formula; space group; system; method; remark; result; observed
MnFeNi; No. 156; -; MACE-MPA-0 (machine-learned potential); -; "Hill shear modulus 73.94 GPa; E_VRH 186.0 GPa; elastic constant C11 243.7 GPa; elastic constant C12 83.85 GPa; elastic constant C13 49.19 GPa; elastic constant C33 302.3 GPa"; MnFeNi (alloy, Fm-3m): shear modulus = 76.1 GPa (293 K)
3C-SiC; F-43m; -; Tersoff (force field); -; average volume per atom 10 Å³ per atom; volume = 10.35 Å³/atom (diffraction)
AlGa5P6; Cm; (010) surface, 5.8 Å film; revPBE+D3(BJ); doubtful: it includes the strain energy of another functional's geometry; γ_surf 1.2 J m-2; -
Mg2GeSiO6; No. 146; neutral magnesium monovacancy (VMg) (site 2 of 2), 40-atom cell; GGA-PBE; -; "mean outward relaxation of the nearest neighbours around the defect 0.084 Å; max. displacement of host atoms 0.135 Å"; -